formula, space group, system, theory, volume [Å³/atom], experiment
Yb3SnO, Pm-3m, -, SevenNet-l3i5 (machine-learned potential), 21.7, volume 22.63 Å³/atom (diffraction)
ScGaN2, P4/mmm, -, DFT (PBEsol), 10.5, -
HfTi3O8, P-4m2, -0.5% biaxial strain in the (100) plane, GFN1-xTB (tight binding), 10.8, -
BaSrCoNiO5, Pmmm, at 2 GPa, PBE+U, 12.8, -
InBPAs, R3m, -, DFT (r2SCAN), 19.5, -
corundum-type Mg4Ta2O9, P-3c1, +1.5% biaxial strain in the (11-20) plane, DFT (r2SCAN), 11.0, unstrained Mg4Ta2O9 (P-3c1): volume 10.82 Å³/atom (diffraction)
NaEuZn2, P4/mmm, at 1.5 GPa, PET-OMat-S (machine-learned potential), 23.7, -
YCr6Ge6, P6/mmm, -0.5% uniaxial strain along [0001], PET-OMAD-S (machine-learned potential), 13.9, -
eta-AuSn4, Ccce, -, MACE-MPA-0 (machine-learned potential), 26.2, AuSn4 (Aea2): volume 24.84 Å³/atom (diffraction)
rock-salt VN, Fm-3m, -, DFT (PBE), 8.7, "volume 8.82 Å³/atom (293 K, diffraction)"
Co2PdPtCu4, P4mm, -, DFT (PBE), 12.8, -
4H-GaN, -, started as P63mc, GFN1-xTB (tight binding), 12.8, -
Zr3Ge3N8, R3, -, PET-OMat-S (machine-learned potential), 13.3, -
BC2N, Pmm2, -0.75% biaxial strain in the (100) plane, SevenNet-0+D3(BJ) (machine-learned potential), 5.8, -
SnWO5, Pmn21, at 6 GPa, DFT (r2SCAN), 13.6, -
TiNbAlC, P-3m1, -4.5% uniaxial strain along [0001], DFT (PBEsol), 13.6, -